{"formula": "Nb5V3Au4", "sg": "P1", "xc": "hybrid DFT (HSE06)", "enthalpy of formation [eV per atom]": -0.05}
{"formula": "Ga3AlSb3N", "sg": "Pmm2", "xc": "DFT (r2SCAN)", "length of lattice vector a [angstrom]": 3.979, "cell length b [angstrom]": 8.270, "lattice constant c [angstrom]": 5.599, "mass density [g/cm³]": 5.547, "average nearest-neighbour interatomic distance [angstrom]": 2.307, "avg. distance from Sb to its 4 NNs [angstrom]": 2.633}
{"formula": "BaPbGe2O6", "sg": "Fm-3m", "xc": "DFT (r2SCAN)", "lowest optical phonon frequency at Γ (imaginary shown as negative) [cm-1]": 52.00}
{"formula": "H2Pb2SOI2", "sg": "Cm", "xc": "optB86b-vdW", "remark": "doubtful: the cell and its end members may not have kept one structure", "energy relative to the composition-weighted average of HPbOI and HPbSI in their C2/m forms [meV per atom]": 48.50}
{"formula": "Ca2CdSi", "sg": "Fm-3m", "xc": "TM", "cell volume per atom [Å3/atom]": 24.3}
{"formula": "CdGa4Bi4Se", "sg": "R3m", "xc": "DFT (r2SCAN)", "enthalpy of formation [eV per atom]": -0.16}
{"formula": "K3AuSe2", "sg": "R-3c", "xc": "DFT (LDA)", "cell volume per atom [Å3/atom]": 31.9, "measured": "volume = 34.49 Å³/atom (diffraction)"}
{"formula": "CsPbAlCl6", "sg": "P312", "xc": "DFT-PBEsol", "remark": "doubtful", "hole eff. mass (directional harmonic avg.) [m₀]": 5.318}
{"formula": "ZrAuCuSn", "sg": "F-43m", "xc": "rev-vdW-DF2", "N(E) within ~0.2 eV of EF [states/eV per atom]": 0.438}
{"formula": "BaSrCd4In2Ga2", "sg": "Amm2", "xc": "hybrid DFT (HSE06)", "cell volume per atom [Å3/atom]": 26.6}
{"formula": "Ta3Ge5As", "sg": "C2", "xc": "optPBE-vdW", "N(E) within ~0.2 eV of EF [states/eV per atom]": 0.358}
{"formula": "Na2Ag2Cl3Br", "sg": "P4/mmm", "xc": "DFT (r2SCAN)", "εs": 9.8}
{"formula": "manganese monogermanide", "sg": "P213", "xc": "DFT (LDA)", "net magnetic moment μ [μB/atom]": 1.06, "measured": "saturation moment per atom = 0.95 μB (B20, in a saturating field, 5 K, approximate; field-induced technical saturation above about 13 T, helimagnet, magnetization curves)"}
{"formula": "Sr2Pb4Te5S", "sg": "C2/m", "xc": "MACE-MPA-0 (machine-learned potential)", "remark": "without LO-TO splitting", "highest optical phonon frequency at Γ [cm-1]": 177}
{"formula": "TiCo4Ga", "sg": "F-43m", "case": "at the lattice parameters of LuCo4Ga", "xc": "SevenNet-0 (machine-learned potential)", "remark": "without LO-TO splitting", "highest optical phonon frequency at Γ [cm-1]": 322}
{"formula": "V6Cu3Ag", "sg": "Amm2", "xc": "DFT-PBEsol", "N(E) within ~0.4 eV of EF [states/eV per atom]": 0.786, "GH [GPa]": 65.30, "modulus of elasticity (Hill average) [GPa]": 175.1, "highest Gamma-point phonon wavenumber of the calculated cell [cm-1]": 314.7, "energy relative to the composition-weighted average of V3Ag2 and V3Cu2 in their I4/mmm forms [meV per atom]": 27.98, "Poisson's ratio (Voigt–Reuss–Hill average)": 0.341}